r2SCAN+D3(BJ)-ATM predicts that tetragonal KBO2 in I-42d has an E_form of -2.29 eV atom⁻¹. In experiments on KBO2 (R-3c), the formation enthalpy is -981.6 kJ/mol (298.15 K).
PET-OMat-S (machine-learned potential) predicts that monoclinic TaNb3CN in Cm has an E_form of -0.61 eV atom⁻¹.
r²SCAN predicts that tetragonal ZrGaAl2 in I4/mmm has an E_form of -0.53 eV atom⁻¹.
MS-B86bl gives trigonal CsCdGaCl6 in P312 an E_form of -1.25 eV atom⁻¹.
MACE-MPA-0 (machine-learned potential) predicts that orthorhombic YAuNi in Imma has an E_form of -0.50 eV atom⁻¹.
AM05 predicts that LaAuZnP2 in P3m1 has an E_form of -0.69 eV atom⁻¹.
r²SCAN gives orthorhombic NiB in Pnma an E_form of -0.24 eV atom⁻¹. When NiB (Cmcm) is measured, the formation enthalpy is -46 kJ/mol (quoted from thermochemical reference data).
r2SCAN+D3(BJ)-ATM predicts that tetragonal RbLiMoO4 in I-4 has an E_form of -2.32 eV atom⁻¹.